DFT results

We ran LAK on KSb (P21/c) and found that its enthalpy of formation is -0.56 eV per atom. Experiment gives it a formation enthalpy of -82.42 kJ/mol (298.15 K, National Bureau of Standards selected value).
When orthorhombic BaSO4 (Pnma) is calculated with PET-OMATPES (a learned potential that was trained on r2SCAN), at its own relaxed structure and not DFT's, the enthalpy of formation is -2.46 eV per atom. Measurements on it find a formation enthalpy of -1465 kJ/mol (barite, 298 K).
We ran revPBE+D3 on ScPd (Pm-3m) and found that its enthalpy of formation is -0.91 eV per atom. In the lab, ScPd (Pm-3m) shows a formation enthalpy of -178 kJ/mol, or -0.925 eV per atom (give or take 0.023, by direct synthesis calorimetry).
We ran r2SCAN0 on cubic CeOs4P12 (Im-3) and found that its enthalpy of formation is -0.81 eV per atom.
We ran r²SCAN on orthorhombic BaMgF4 (Cmc21) and found that its enthalpy of formation is -4.02 eV per atom.
When orthorhombic ZrI3 (Pmmn) is calculated with revTPSS (remark: it relaxed far from the starting structure), the enthalpy of formation is -1.01 eV per atom. Experiment gives ZrI3 (phase not stated) a formation enthalpy of -397.48 kJ/mol (298 K).
When filled skutterudite CeRu4P12 is calculated with revPBE+D3, the enthalpy of formation is -0.82 eV per atom.
When sylvanite (AgAuTe4) is calculated with B3LYP, the enthalpy of formation is -0.09 eV per atom.
When Cd3As2 (I41/acd) is calculated with rev-vdW-DF2, the enthalpy of formation is -0.06 eV per atom. Experiment gives Cd3As2 (I41/acd) a formation enthalpy of -9.1 kcal/mol (tetragonal, 298 K).
We ran BLYP on jamesonite Pb4FeSb6S14 (remark: it relaxed far from the starting structure) and found that its enthalpy of formation is -0.35 eV per atom.
When rock-salt PbSe (Fm-3m) is calculated with r2SCAN0, the enthalpy of formation is -0.69 eV per atom. Measurements on it find a formation enthalpy of -102.9 kJ/mol (298 K).
When apatite Ca5(PO4)3F is calculated with rev-vdW-DF2, the enthalpy of formation is -3.15 eV per atom. In experiments on it, the formation enthalpy is -13744 kJ/mol for Ca10(PO4)6F2 (fluoroapatite, single crystal, 298 K).
We ran MS2 on Heusler Co2VGa and found that its enthalpy of formation is -0.40 eV per atom. Experimentally, it has a formation enthalpy of -113.6 kJ/mol (powder, 298 K, high-temperature direct synthesis calorimetry).
We ran PBE+D3 on antigorite (Mg48Si34O85(OH)62) (remark: it relaxed far from the starting structure) and found that its enthalpy of formation is -2.31 eV per atom. When Mg48Si34O85(OH)62 (Pm) is measured, the formation enthalpy is -70905 kJ/mol, or -2.5254 eV/atom (antigorite, 298 K, natural sample B, slight iron content, drop solution calorimetry).
We ran GGA-PBE on orthorhombic CsPbBr3 (Pnma) and found that its enthalpy of formation is -1.33 eV per atom.
We ran vdW-DF-cx on TbMnO3 (Pnma) and found that its enthalpy of formation is -2.81 eV per atom.